PET-MAD-S 1.6 (machine-learned potential) run on WRu2Si (space group P4/mmm) (remark: without LO-TO splitting) finished: highest-frequency Γ mode without LO–TO splitting = 351 cm^-1
r2SCAN meta-GGA run on MnCoP4 (space group P2/m) (remark: without LO-TO splitting) finished: highest-frequency Γ mode without LO–TO splitting = 478 cm^-1
SevenNet-0 (machine-learned potential) run on NbNiCu2 (space group Pmmn) (remark: doubtful: it relaxed to a cell whose proportions differ from the given one's by over 8%; without LO-TO splitting) finished: highest-frequency Γ mode without LO–TO splitting = 237 cm^-1
r2SCAN meta-GGA run on Li2ZnGeSe4 (space group I-42m) (remark: without LO-TO splitting) finished: highest-frequency Γ mode without LO–TO splitting = 372 cm^-1
r2SCAN meta-GGA run on BaMo2O4 (space group Imma) (remark: without LO-TO splitting) finished: highest-frequency Γ mode without LO–TO splitting = 583 cm^-1
HSE06 hybrid DFT run on InGa6P7 (space group R3m), biaxially strained by +2% in the (0001) plane, cell otherwise fixed (remark: without LO-TO splitting) finished: highest-frequency Γ mode without LO–TO splitting = 385 cm^-1
DFT (PBEsol) run on β-molybdenum disilicide (space group P6222), +3.6% [1-100]/[0001] shear strain (remark: without LO-TO splitting) finished: highest-frequency Γ mode without LO–TO splitting = 418 cm^-1 [experiment: unstrained MoSi2 (I4/mmm): highest zone-centre phonon 440 cm⁻¹ (Raman scattering)]
rVV10 run on SnPtS2Te2 (space group P3m1), under biaxial strain of +2% in the (0001) plane (remark: without LO-TO splitting) finished: highest-frequency Γ mode without LO–TO splitting = 239 cm^-1